Simulation summary

PBE predicts that Ge<sub>3</sub>P<sub>4</sub> (space group Fd-3m, no. 227) has a computed band gap of 0.00 eV.
r²SCAN gives HfSe$_2$SnTe$_2$ (space group C2) a computed band gap of 0.67 eV.
LAK predicts that Hf<sub>2</sub>TiNb<sub>2</sub>N<sub>5</sub> (space group Immm, no. 71) has a computed band gap of 0.00 eV.
WC predicts that ordered NbAs<sub>0.5</sub>P<sub>0.5</sub> (space group Imm2, no. 44) (-0.75% biaxial strain in the (001) plane) has a computed band gap of 0.00 eV.
PW91 gives NaAgCl<sub>2</sub> (space group P-3m1, no. 164) a computed band gap of 1.63 eV.
LDA gives CaHgPbSe<sub>3</sub> (space group P-6, no. 174) a computed band gap of 0.15 eV.
Measurements on unstrained Zr0.5Ti0.5O2 (alloy, Pbcn) find a band gap of 3.65 eV (diffuse reflectance at room temperature). AM05+U predicts that ordered Zr<sub>0.5</sub>Ti<sub>0.5</sub>O<sub>2</sub> (space group Cmmm, no. 65) (+4.5% shear strain between [100] and [010]) has a computed band gap of 2.37 eV.
PBE gives an atomically thin sheet of GeSe (+1.5% biaxial strain in its plane) a computed band gap of 1.09 eV.
PBE0 gives Zr2N2O (space group I4/mmm) a computed band gap of 3.42 eV.
PBE0@PBE gives K<sub>2</sub>MgHfO<sub>4</sub> (space group C2/m, no. 12) (-2% uniaxial strain along [001]) a computed band gap of 6.28 eV.
PBE gives Fe<sub>3</sub>Co<sub>2</sub>Mn (space group P4/mmm, no. 123) (-2% biaxial strain in the (001) plane) a computed band gap of 0.00 eV.
WC predicts that AlB2-type BaGa2 (space group P6/mmm) has a computed band gap of 0.00 eV.
Experiment gives TiO2 (anatase, I41/amd) a band gap of 3.2 eV. HSE06 gives TiO<sub>2</sub> (space group P3<sub>2</sub>21, no. 154) a computed band gap of 4.94 eV.
B3PW91 predicts that In<sub>3</sub>SbAs<sub>2</sub> (space group P3m1, no. 156) (remark: doubtful: the run may have ended in a false, metastable or unconverged electronic or spin state) has a computed band gap of 0.00 eV.
PBEsol predicts that SnSrTi<sub>2</sub>O<sub>6</sub> (space group Fm-3m, no. 225) has a computed band gap of 1.43 eV.
PBE gives TiNbSi<sub>4</sub> (space group F222, no. 22) (-3.6% biaxial strain in the (010) plane, other dimensions held) a computed band gap of 0.00 eV.
revPBE predicts that cubic double perovskite Ba<sub>2</sub>CaOsO<sub>6</sub> (at 12 GPa) has a computed band gap of 0.00 eV.
HSE06@PBE predicts that NaLiClBr (space group R3m, no. 160) (-2.25% uniaxial strain along [0001], other dimensions held) has a computed band gap of 5.74 eV.
PBEsol predicts that Co<sub>3</sub>Ni<sub>2</sub>Si<sub>10</sub> (space group Immm, no. 71) (-3% biaxial strain in the (001) plane) has a computed band gap of 0.00 eV.
r2SCAN+rVV10 gives FeAg<sub>3</sub> (space group Pm-3m, no. 221) (remark: not the ground state) a computed band gap of 0.00 eV.
LDA gives CdSn<sub>3</sub>O<sub>4</sub> (space group P4mm, no. 99) a computed band gap of 0.37 eV.
PBE predicts that Ta<sub>4</sub>Ge<sub>3</sub> (space group C2/m, no. 12) has a computed band gap of 0.00 eV.
As measured, PtS (P42/mmc) has an optical gap of 0.8 eV (298 K). PBE predicts that PtS (space group P4<sub>2</sub>/mmc, no. 131) has a computed band gap of 0.48 eV.
Measurements on unstrained MoN (hexagonal, ordered, P63mc) find a band gap of 0 eV (a metal, no gap). PBE+rVV10L gives NiAs-type MoN (+1.5% biaxial strain in the (0001) plane) a computed band gap of 0.00 eV.
r²SCAN predicts that Be<sub>2</sub>YNbSi<sub>2</sub> (space group P-3m1, no. 164) (-1% biaxial strain in the (0001) plane) has a computed band gap of 0.00 eV.
HSE06@PBE predicts that ordered SnS<sub>1.8</sub>Se<sub>0.2</sub> (space group P3m1, no. 156) has a computed band gap of 1.42 eV.
r2SCANh predicts that Na2AgAl3O6 (space group C2/m) (C2/m order with 67% unlike pairs) has a computed band gap of 3.68 eV.
r²SCAN predicts that IrPtCoAl<sub>3</sub> (space group P4mm, no. 99) (+1.6% uniaxial strain along [100]) has a computed band gap of 0.00 eV.
r²SCAN gives Hg<sub>2</sub>Cd<sub>4</sub>Se<sub>5</sub>Te (space group P3m1, no. 156) a computed band gap of 0.00 eV.
Experiment gives unstrained Cd0.5Zn0.5Se (alloy, F-43m) a band gap of 2.1 eV (experimental value quoted from Adachi's 2009 compilation). PBE+D3(BJ) predicts that ordered Cd<sub>0.5</sub>Zn<sub>0.5</sub>Se (space group P3m1, no. 156) (+1% uniaxial strain along [0001]) has a computed band gap of 0.61 eV.
LDA predicts that a sheet of MgO has a computed band gap of 3.04 eV.
PBEsol predicts that CoNbO<sub>4</sub> (space group Cmmm, no. 65) (at 5 GPa) has a computed band gap of 0.00 eV.